Computed values

r2SCAN-L gives a substitutional W impurity at the Hf site in Ir3HfCa2 in P63/mmc (25% W) a density of states within about 0.4 eV of the Fermi level of 0.616 states/eV per atom.
r2SCAN+D3(BJ) predicts that Al2W5 in R-3m has a density of states within about 0.4 eV of the Fermi level of 0.668 states/eV per atom.
r2SCAN gives a (100)-oriented stannite HgCu2GeS4 surface (8.2 Å film) a work function of 5.95 eV.
r2SCAN predicts that Mg2FeGa3 in Cmcm has a lattice constant a of 5.375 Å, a lattice constant b of 8.576 Å, a lattice constant c of 8.463 Å, a density of 5.340 g/cm³, a mean distance to the nearest neighbour of 2.621 Å and a shortest distance between two atoms of 2.499 Å.
rVV10 gives tantalum(IV) telluride (TaTe2) in R3m an energy of formation of -0.24 eV/atom.
HSE06 gives Ag substituting for Cu in LaCu2O4 in I41/a (1 in 8) a net spin moment of the cell of 4 μB.
PET-OMAD-S (machine-learned potential) predicts that In2AuPt2La3Mg in Amm2 has an energy of formation of -0.91 eV/atom.
r2SCAN predicts that Ni2LaSbC in Cmcm has a density of states within about 0.4 eV of the Fermi level of 0.718 states/eV per atom, a shear modulus (Hill average) of 48.48 GPa, a Young's modulus (Hill average) of 126.2 GPa, a Poisson's ratio (Hill average) of 0.301, a longitudinal speed of sound in a polycrystal of 4.723 km/s and a transverse speed of sound in a polycrystal of 2.520 km/s.
PBEsol+D3(BJ) gives CdPb2I6 in P-31m a hole mass (harmonic mean over directions) of 0.745 m_e.
r2SCAN+rVV10 gives a substitutional B impurity at the Ge site in Bi2Ge3O9 in P63/m (1 in 6) a computed widest gap near the Fermi level of 2.921 eV and a computed gap between filled and empty levels of 0.726 eV.
TM predicts that WV2 in Fd-3m has a density of states within about 0.4 eV of the Fermi level of 0.632 states/eV per atom.
HSE06 predicts that a (010)-oriented InCu2Pd3 surface in Cmmm (18.5 Å film) has a density of states within about 0.2 eV of the Fermi level of 0.221 states/eV per atom.
PBEsol gives a substitutional Tl impurity at the Al site in AlAg2Pd3 in C2/m (1 in 6) a density of states within about 0.4 eV of the Fermi level of 0.266 states/eV per atom.
optPBE-vdW gives Zn substituting for In in D019 Ti3In in P63/mmc (1 in 6) a density of states within about 0.4 eV of the Fermi level of 1.343 states/eV per atom.
PBEsol predicts that a neutral Sc vacancy (next to 8 Pd and 6 Sc) in Pd3IrSc4 in P4/mmm (32-atom cell, from the pure elements) (remark: doubtful) has a defect formation energy of 2.49 eV.
PBEsol predicts that the (110) surface of Mg4La2AuAg in Amm2 (8.0 Å film) has a density of states within about 0.2 eV of the Fermi level of 0.833 states/eV per atom.
r2SCAN predicts that beryllium diphosphide (BeP2) in C2/c has a lattice constant a of 10.04 Å, a lattice constant b of 10.04 Å, a lattice constant c of 7.913 Å and a β of the conventional cell of 108.4 °.
PET-OMat-S+D3(BJ) (machine-learned potential) gives Zn4HgSe3STe in Pm an energy of formation of -0.51 eV/atom.
PET-OMat-S (machine-learned potential) gives a substitutional Sb impurity at the Se site in Th2N2Se in P-3m1 (1 in 6) a substitution energy of 3.19 eV.
LDA predicts that a (11-20)-oriented Al3GaPSb3 surface in R3m (4.2 Å film) has an electron affinity of 3.89 eV.
In the lab, Zn3CdSe4 (alloy, F-43m) shows a band gap of 2.46 eV (film, 15 K, photoluminescence). HLE17 gives a substitutional B impurity at the Zn site (site 1 of 3) in Zn3CdSe4 in Cm (1 in 12) a computed widest gap near the Fermi level of 1.602 eV and a computed gap between filled and empty levels of 0.000 eV.
rMS-RPBEl predicts that a (10-10)-oriented Mo2HfN3 surface in P6322 (4.3 Å film) has a computed band gap of 0.00 eV.
r2SCAN gives a (110)-oriented Ga2IrSc surface in Cmcm (11.5 Å film) a surface energy of 1.82 J/m2.
PET-OMAD-S (machine-learned potential) gives Si substituting for As (site 2 of 3) in In5AlN3As3 in Cm (1 in 9) a substitution energy of 1.34 eV.
r2SCAN gives a neutral Hg vacancy in CsRbHgTe in F-43m (32-atom cell) a mean outward shift of the defect site's first shell of neighbours of -0.013 Å and a largest shift of a host atom of 0.035 Å.
r2SCAN predicts that neutral interstitial S in W3TaS2Se6 in P-6m2 (48-atom cell, from the pure elements) (remark: doubtful: it includes the strain energy of another functional's geometry) has a defect formation energy of 2.04 eV.
HSE06 predicts that the (100) surface of YPd2Ge2 in I4/mmm (4.2 Å film) has a computed band gap of 0.00 eV.
r2SCAN+SOC gives a sheet of WReS4 an ionization energy of 5.94 eV.
HSE06 predicts that a (101)-oriented SnGa8 surface in I4/mmm (8.0 Å film) has a work function of 4.22 eV.
MS-PBEl predicts that Ni6ScP4 in P-6m2 has a density of states within about 0.4 eV of the Fermi level of 0.471 states/eV per atom.
PBEsol predicts that In5Pt in I4/mcm has a lowest optical phonon at the zone centre (negative if imaginary) of 44.86 cm⁻¹.
r2SCAN predicts that Mn2FeNi in P4/mmm has a lattice constant a of 2.873 Å and a lattice constant c of 5.833 Å.